Within r2SCAN+SOC, the Y₄ZnAl₃ (110) surface in P4/mmm (5.0 Å film) is found to have a work function of 3.07 eV. Within HSE06, hexagonal diamond Si in P63/mmc is found to have an a of 3.830 Å, a lattice parameter c of 6.331 Å, a density ρ of 2.319 g/cc, a nearest-neighbor distance averaged over all atoms of 2.351 Å and a minimum interatomic distance excluding H atoms of 2.351 Å. In experiments on Si (P63/mmc), a = 3.8, c = 6.28 Å (Si(IV), hexagonal hP4, 293 K, metastable phase). In experiments on Si (phase not stated), the density is 2.33 g/cm³ (p+ diffused layer). Within PBEsol, neutral Vac_{Pd} (site 3 of 4) in Ta₂VPd₉ in P4/mmm (24-atom cell) (remark: not the ground state) is found to have an average outward relaxation of the first-neighbor shell around the defect of -0.039 Å and a maximum change in position of a host atom of 0.067 Å. Within HISS+SOC, the AlBiO₄ (100) surface in Cmmm (9.7 Å film) is found to have a calculated VBM–CBM gap of 0.00 eV. Within BEEF-vdW, Mg substituting for Bi in Ba2BiTaO6 in C2/m (1 in 4) is found to have a calculated widest gap in the density of states around EF of 2.648 eV and a calculated energy of the lowest unoccupied state relative to the highest occupied state of 0.000 eV. Experimentally, Ba2BiTaO6 (R-3) has a band gap of 3.2 eV (film, 40 nm, optical absorption). Within LDA, the V₃C (010) surface in Pnma (9.8 Å film) is found to have a work function of 4.23 eV. the rutile vanadium dioxide (101) surface in P4₂/mnm (7.2 Å film) was studied in HSE03, where its maximum site-projected spin moment equals 1.269 Bohr magnetons. Within rVV10, a 2D slab of TiSnPtS₆ in R3 (1 layer) is found to have an energy of cleavage of 0.38 J/m2. Within r²SCAN, the TiTa₂C₂ (110) surface in C2/c (8.8 Å film) is found to have a nearest-neighbor distance averaged over all atoms of 2.086 Å, a separation of the film's two opposite outermost atomic planes of 7.521 Å and a shortest interatomic distance d_min of 2.047 Å. Within MS-B86bl, neutral P_{Sb} (site 2 of 5) in In₅AlPSb₅ in P1 (36-atom cell, from the pure elements) (remark: doubtful: it includes the strain energy of another functional's geometry) is found to have an E_form of -0.17 eV. A neutral As interstitial in In3PAs2 in P-3m1 (24-atom cell) was studied in PBEsol, where its maximum change in position of a host atom equals 2.431 Å. Within r²SCAN, Fe₁₁CoB₄ in Pm is found to have a mean atomic volume of 9.9 Å³ per atom. Ni_{Cu} in YScCu₂O₄ in P3̄m1 (1 in 8) was studied in B1WC (remark: doubtful), where its calculated widest gap in the density of states around EF equals 2.858 eV. Within MN15-L, neutral V_{Nb} (site 2 of 2) in body-centered tetragonal niobium dioxide in I4₁/a (48-atom cell) is found to have a calculated energy of the lowest unoccupied state relative to the highest occupied state of 0.000 eV. Neutral Hᵢ in Ti₂Ge in P4/nmm (24-atom cell, Ti-rich) was studied in LDA (remark: doubtful: it includes the strain energy of another functional's geometry), where its E_form equals -1.05 eV. Within PET-MAD-S 1.6 (machine-learned potential), marcasite-type osmium ditelluride is found to have a mean atomic volume of 23.3 Å³ per atom. Experimentally, OsTe2 (Pa-3) has a volume of 21.81 Å³/atom (diffraction). The (110) surface of Mg2ZrTi in P4mm (10.5 Å film) was studied in PBEsol, where its surface energy per unit area equals 1.38 J/m2. the Zn₅SSe₂Te₂ (100) surface in I4̄m2 (6.1 Å film) was studied in r²SCAN, where its calculated smallest direct gap equals 1.907 eV. P substituting for Te in La2BiTe in R-3m (1 in 7) was studied in HSE06, where its mean density of states in a window of roughly ±0.4 eV centred on EF equals 0.361 states/eV per atom. Within PBEsol, the (10-10) surface of V2WB6 in P6/mmm (4.5 Å film) is found to have a work function of 5.51 eV. The (100) surface of Ba2HoTaO6 in I4/m (5.9 Å film) was studied in PBEsol (remark: doubtful: the result may have an error that comes from the set-up or the analysis), where its maximum site-projected spin moment equals 3.797 Bohr magnetons. Within HSEsol, the (10-11) surface of Sr4In2Ga in R-3m (14.3 Å film) is found to have a calculated VBM–CBM gap of 0.00 eV. SbH₄I in P4/nmm was studied in HSE06+D3 (remark: doubtful: the differences between the cells may be largely numerical noise or rounding), where its bulk modulus equals 15 GPa. Within r²SCAN, Ga_{Zn} in Sr₂ZnO₃ in C2/c (1 in 4) is found to have an a of 5.506 Å, a lattice parameter b of 11.03 Å, a lattice parameter c of 11.96 Å, an average nearest-neighbor distance at the 4-coordinate dopant site of 1.949 Å and a relative change in mean atomic volume of 0.169 %. Within SCAN+rVV10, the AgSn₂Sb (112̄0) surface in R3̄m (4.2 Å film) is found to have a work function of 4.58 eV. the HfTiAuN (001) surface in Cmcm (8.6 Å film) was studied in PBEsol, where its surface energy per unit area equals 1.95 J/m2. Zn_{Ga} in La₄GaSn₃ in Pmm2 (1 in 4) was studied in HISS, where its mean density of states in a window of roughly ±0.4 eV centred on EF equals 0.653 states/eV per atom. the In₂SbBi (110) surface in I4̄2d (9.4 Å film) was studied in HSE06, where its CBM depth below vacuum equals 3.71 eV. Neutral Pt_{Al} in PtCu₃Al in R3m (35-atom cell) was studied in r2SCAN+SOC, where its mean density of states in a window of roughly ±0.4 eV centred on EF equals 0.354 states/eV per atom. Within PBEsol, P_{Bi} in Bi₂MoO₆ in P4₂/mnm (1 in 8) is found to have a calculated widest gap in the density of states around EF of 0.833 eV and a calculated energy of the lowest unoccupied state relative to the highest occupied state of 0.833 eV. As measured, undoped Bi2MoO6 (orthorhombic gamma phase (Aurivillius), Pca21) has a band gap of 2.73 eV (powder, UV-Vis diffuse reflectance). A (112̄0) surface slab of Zr₄GeC₂As (about 8 Å thick, with Hf for the outermost Zr) was studied in HSE06, where its mean density of states in a window of roughly ±0.2 eV centred on EF equals 0.280 states/eV per atom. Within r²SCAN, PdRu6 in C2/m is found to have an a of 4.651 Å, a lattice parameter b of 2.682 Å, a lattice parameter c of 15.49 Å, a density ρ of 12.31 g/cc, a nearest-neighbor distance averaged over all atoms of 2.643 Å and a mean Pd–neighbor distance (12 nearest neighbors) of 2.728 Å.